Computed values

[DFT (LDA)] monoclinic PtPdTeSe3 [Pc], +3% equibiaxial strain in (001): DOS within ~0.4 eV of EF = 0.252 states/eV per atom
[r²SCAN0] trigonal Mg2AsI [P3m1]: calculated lowest direct bandgap = 3.509 eV
[SevenNet-0 (machine-learned potential)] monoclinic hafnium titanium niobium nitride (Hf2Ti3NbN6) [Cm]: lowest ω_opt(Γ) (< 0 if imaginary) = 84.19 cm⁻¹
[MS2] δ-WN [P-6m2]: cell volume per atom = 10.1 Å^3/atom [experiment: volume = 10.23 Å³/atom (diffraction)]